[DFT (PBE)] monoclinic Na2Ir3B5 (C2): volume = 14.1 Å³ per atom
[DFT (r2SCAN)] tetragonal Li3Mn(CN2)N (P4/nmm): formation energy = -0.68 eV per atom
[DFT (r2SCAN)] tetragonal Mg7O6(OH)2 (I4/mmm): volume = 8.8 Å³ per atom
[DFT (r2SCAN)] ThSi2-type BaGe2: volume = 28.2 Å³ per atom [experiment: volume 27.76 Å³/atom (diffraction)]
[DFT (r2SCAN)] FeVO3 (Pna21): density = 4.90 g/cm³, energy above competing phases = 28 meV/atom, cohesive energy = 5.73 eV/atom
[r2SCAN+U] orthorhombic Rb2MnO3 (Cmcm): density = 4.52 g/cm³
[DFT (r2SCAN)] hexagonal BaCa2 (P6/mmm): volume = 51.0 Å³ per atom
[DFT (r2SCAN)] cubic LiPd2Zn (Fm-3m), spin-unpolarized: density = 8.84 g/cm³, cohesive energy = 3.40 eV/atom, states at Fermi level = 0.17 per eV per atom